DFT results

disilver carbonate (P21/m) (+4.5% biaxial strain in the (100) plane) was studied in vdW-DF-C09, where its V/N equals 13 Å3/atom. Experimentally, unstrained Ag2CO3 (P21/m) has a volume of 12.57 Å³/atom (diffraction).

Within SevenNet-l3i5 (machine-learned potential), CrNbN2 (R-3m) is found to have a V/N of 10 Å3/atom.

Sn3ZrS8 (R-3m) (-3% uniaxial strain along [0001]) was studied in PET-OMat-S (machine-learned potential), where its V/N equals 24 Å3/atom.

Within GGA-PBEsol, Ru3W (P63/mmc) is found to have a V/N of 14 Å3/atom.